Simulation summary

| compound | space group | system | method | remark | highest optical phonon frequency at Γ [cm-1] | experiment |
|---|---|---|---|---|---|---|
| orthorhombic Zr2LaNaO6 | Imm2, No. 44 | +3.6% biaxial strain in the (001) plane | r2SCAN | without LO-TO splitting | 757 | - |
| aragonite-type LaBO3 | - | - | r2SCAN | without LO-TO splitting | 1378 | - |
| rutile GeO2 | - | - | MACE-MPA-0 (machine-learned potential) | without LO-TO splitting | 775 | highest zone-centre phonon 873 cm⁻¹ (rutile-type, 300 K, micro-Raman spectroscopy) |
| monoclinic Ni3PtFe4 | C2/m, No. 12 | - | EAM (force field) | without LO-TO splitting | 290 | - |